Calculated properties

Pu2RbS6 (Immm, orthorhombic) / HSE06 / calculated band gap 0.3 eV
Ba4GdPd3O12 (C2/m) / HSE06 / calculated band gap 0.1 eV
Y5Ru2O12 (C2/m) / HSE06 / calculated band gap 2.2 eV
IrRuO4 (Cmmm, orthorhombic) / HSE06 / calculated band gap 0.1 eV
Co2CsSe2 (I4/mmm, tetragonal) / HSE06 / calculated band gap 1.4 eV
PdZn2Na3O6 (C2/m, monoclinic) / HSE06 / calculated band gap 0.1 eV
Ag2GeTeS2 (Imm2) / GW (G0W0 from r²SCAN) / calculated band gap 1.1 eV
Sn5NaBr12 (C2/m, monoclinic) / HSE06 / calculated band gap 0.2 eV
silver(III) oxide (Ag2O3) (Fdd2, orthorhombic) / GW (G0W0 from r²SCAN) / calculated band gap 1.2 eV
Cu3Ag3P2S8 (P1, triclinic) / GW (G0W0 from r²SCAN) / calculated band gap 2.4 eV [lab value: Ag1.5Cu1.5PS4 (alloy, Pmn21): band gap 2.37 eV (diffuse reflectance)]
ULaRb2Se4 (P2/m, monoclinic) / HSE06 / calculated band gap 1.1 eV
Os3RuK2O12 (C2, monoclinic) / HSE06 / calculated band gap 0.3 eV